## Na2Mg(SO3)2·2H2O (P-1)
r2SCAN+rVV10 results
cell volume per atom: 11.1 Å³/atom

## Zn2Mn2KAs3 (R-3m)
r2SCAN meta-GGA results
cell volume per atom: 21.9 Å³/atom

## AlBO3 (C2/c)
r2SCAN meta-GGA results
cell volume per atom: 7.5 Å³/atom
expt.: AlBO3 (R-3c): volume = 7.91 Å³/atom (diffraction)

## Mn7O12 (P-1)
GGA-PBE results
cell volume per atom: 10.5 Å³/atom